| Compound | Symmetry | System | Theory | Remark | Calculated band gap [eV] | experimental value |
|---|---|---|---|---|---|---|
| LaSc2RuO6 | R3, rhombohedral | - | DFT (PBE) | - | 0.0 | - |
| ZrSSe | - | freestanding sheet | hybrid DFT (HSE06) | - | 1.3 | - |
| InAlN2 | P3m1, trigonal | uniaxial [0001] strain of +0.5% | GLLB-SC | - | 2.0 | Al0.5In0.5N (alloy, wurtzite, P63mc): optical gap = 2.56 eV (film, sputtered on sapphire, degenerate n-type 10^20-10^21 cm-3, Burstein-Moss shifted) |
| ScInN2 | P4/mmm | -1% uniaxial strain along [110] | GW (G0W0@PBE) | - | 1.2 | - |
| Ta2NbN3 | Amm2, orthorhombic | - | r²SCAN+rVV10+SOC | - | 0.0 | - |
| SnFCl | P4/nmm, tetragonal | - | WC | - | 2.3 | - |
| CuSn | R-3m, rhombohedral | - | DFT (PBE) | - | 0.0 | - |
| Ca4Nb2O9 | P-3m1, trigonal | - | SCAN | - | 3.5 | - |
| B2 RuZr | Pm-3m | - | DFT (PBE) | - | 0.0 | - |
| TiSnS4 | P-3m1, trigonal | - | DFT (PBE) | - | 0.2 | - |
| Pb2BiTaO6 | Pmm2 | - | DFT-LDA | - | 1.2 | - |
| ZrGeO4 | P21212 | - | DFT (PBEsol) | - | 2.8 | - |
| Ag2TaNbO6 | Cm, monoclinic | - | SCAN | - | 2.2 | - |
| GaIn3N4 | P3m1, trigonal | [11-20], [0001] shear strain component = +5.4% | SCAN | - | 0.2 | - |
| HgZn5Te6 | Cm | - | HSE06@PBE | - | 1.6 | - |
| HfTiSe2Te2 | - | freestanding sheet | hybrid DFT (HSE06) | - | 0.0 | - |
| LiFeF4 | I4_1/amd, tetragonal | - | PBE+U | not the ground state | 2.8 | - |
| WMoN2 | C2/m, monoclinic | uniaxial [010] strain of +0.5% | revPBE | - | 0.0 | - |
| YGaN2 | R-3m, rhombohedral | same cell size and shape as ScGaN2 | DFT (PBE) | - | 1.3 | - |
| ScBa2TaO6 | P4/mmm, tetragonal | P4/mmm ordering, 33% unlike pairs | DFT (PBE) | - | 1.1 | ScBa2TaO6 (Fm-3m): band gap = 4.66 eV (powder, diffuse reflectance) |
| Zn2SSe | Pmn21 | - | HSE06@PBE | - | 2.4 | - |
| MgSn2ZnO4 | P4/nmm, tetragonal | at p = 2 GPa | HSEsol | - | 1.8 | - |
| Hf4S3Te3Se2 | - | freestanding sheet, isotropic in-plane strain of +2% | WC | doubtful: the gap is so narrow that the bands may be crossed or inverted | 0.0 | - |
| Ga2Al2BP5 | R3m, rhombohedral | - | DFT (r2SCAN) | - | 1.0 | - |